Computed values

Si2SSe3 (C2/m) by r²SCAN+D3(BJ) => m_h* (harmonic average over directions) 1.694 m₀
half-Heusler MgNiSb, In-on-Mg substitution, 1-in-8 replacement by PBEsol+DMFT => largest persistent d-electron local moment in the paramagnet 0.046 Bohr magnetons, maximum equal-time d-shell moment 0.913 Bohr magnetons
Co21NiPt2 (Immm) by r²SCAN => ρ_calc 10.33 g cm⁻³, avg. NN distance r_NN 2.487 Å, lattice parameter a 5.040 Å, lattice parameter b 7.111 Å, cell parameter along the c axis 15.13 Å, average nearest-neighbor distance around Pt (CN = 12) 2.540 Å
Ge3Si7C2 (P3m1), neutral Si vacancy (site 7 of 7), 48-atom cell, from the pure elements by PET-OMAD-S (machine-learned potential) => defect formation enthalpy ΔH_f 3.7 eV
β-OsP4(001) surface, 11.7 Å thick layer by HISS => calculated direct band gap 1.401 eV [observed: bulk OsP4 (h, triclinic, P-1): band gap = 0.6 eV (powder, 450 to 500 K, thermal gap, twice the resistivity activation energy, resistivity vs temperature)]
Cu2CdSnS4 (C2) by r²SCAN => mean atomic volume 21 Å³ per atom
Zr8Sn (I4/mmm) by r²SCAN => mean atomic volume 23 Å³ per atom
HfZrTi2N4 (R-3m) by BLYP => density of states within about 0.2 eV of the Fermi energy 0.403 states/eV per atom
Mg4ZnIn5(001) surface (P-1), 13.5 Å thick layer by r²SCAN+D3(BJ)-ATM => surface energy 0.8 J/m2
ilmenite-type ZnSiO3(11-20) surface (R-3), 9.5 Å thick layer by HSE06 => surface energy 1.2 J/m2
Pd6Ge2S (P-62m) by r²SCAN => density of states within about 0.4 eV of the Fermi energy 0.357 states/eV per atom
AgCu2Al (P4mm) by PBEsol => C13 126.6 GPa, C33 148.6 GPa, C44 82.08 GPa, Poisson's ratio (Voigt–Reuss–Hill average) 0.383
RbLiBr2(001) surface (P4/nmm), 9.6 Å thick layer by WC => ionization potential (IP) 5.7 eV
CsTlTe (P3m1), Hg-on-Tl substitution, 1-in-9 replacement by RS-DDH => calculated HOMO-LUMO energy gap ΔE_HL 0.801 eV, net spin magnetisation per cell 1 Bohr magnetons, largest local magnetic moment (spin contribution) 0.161 Bohr magnetons
IrCo3Ni4 (C2/m) by PBEsol => density of states within about 0.4 eV of the Fermi energy 1.238 states/eV per atom, spin polarisation of the electronic states near the Fermi level -49.59 %, largest local magnetic moment (spin contribution) 1.736 Bohr magnetons
NbWSSe3 (Pmn21) by r²SCAN+D3(BJ) => density of states within about 0.4 eV of the Fermi energy 0.390 states/eV per atom
Ta3MoAsP3 (Amm2), neutral Ta vacancy (next to 2 As and 4 P), 24-atom cell by r²SCAN => avg. 1NN radial relaxation around the defect (+ outward, − inward) -0.029 Å, greatest distance moved by any host atom 0.087 Å
Ti4InSiC2(11-20) surface (P-6m2), 7.7 Å thick layer by vdW-DF2 => calculated electronic band gap 0.0 eV
Bi2Se3 (Cm) by LDA => mean atomic volume 28 Å³ per atom [observed: Bi2Se3 (R-3m): volume = 28.38 Å³/atom (diffraction)]
Fr2NiCl6 (Fm-3m) by r²SCAN+rVV10 (remark: doubtful) => m_h* (harmonic average over directions) 2.763 m₀
Sc4PAsBi2 (P2/m), neutral missing Sc atom (next to 2 As, 3 Bi and 1 P), 32 atoms per supercell by HSEsol => density of states within about 0.4 eV of the Fermi energy 0.243 states/eV per atom
Y2IrNi(010) surface (P2_1/m), 6.1 Å thick layer by PBEsol => density of states within about 0.2 eV of the Fermi energy 0.748 states/eV per atom
Pt3TiTeSe7 (Cm), sheet, 1 layer by HSE06+D3(BJ) (remark: doubtful) => ionization potential (IP) 5.8 eV
La3Pt2NiZnSn2 (Amm2) by MACE-MPA-0 (machine-learned potential) (remark: without LO-TO splitting) => ω_max(Γ) 170 cm-1
Ta4W3 (Fmmm) by WC => density of states within about 0.4 eV of the Fermi energy 0.822 states/eV per atom
VIr3 (P6_3/mmc) by MACE-MPA-0 (machine-learned potential) => B_0 346 GPa
Ba2V3O9 (P2_1) by HISS => calculated HOMO-LUMO energy gap ΔE_HL 4.136 eV, largest local magnetic moment (spin contribution) 0.801 Bohr magnetons
Pt3Al (Pm-3m), Si-on-Al substitution, 1-in-8 replacement by rev-vdW-DF2 => density of states within about 0.4 eV of the Fermi energy 0.542 states/eV per atom
Y4AsTe3(100) surface (I4/mmm), 12.0 Å thick layer by PET-OMat-S (machine-learned potential) => surface energy 0.3 J/m2
Ca3YHf2As6(010) surface (C2/m), 17.8 Å thick layer by MS0 => work function Φ 4.5 eV
ZrS3 (P2_1/m), Ga-on-S substitution (site 2 of 3), 1-in-36 replacement by rVV10 => calculated largest E_g near the Fermi energy 1.025 eV, calculated HOMO-LUMO energy gap ΔE_HL 0.000 eV [observed: undoped ZrS3 (P21/m): band gap = 1.91 eV]
Sc2Ni2O7 (Fd-3m), Co substituting for Ni, 1 in 8 by HSE06 => substitutional energy -0.6 eV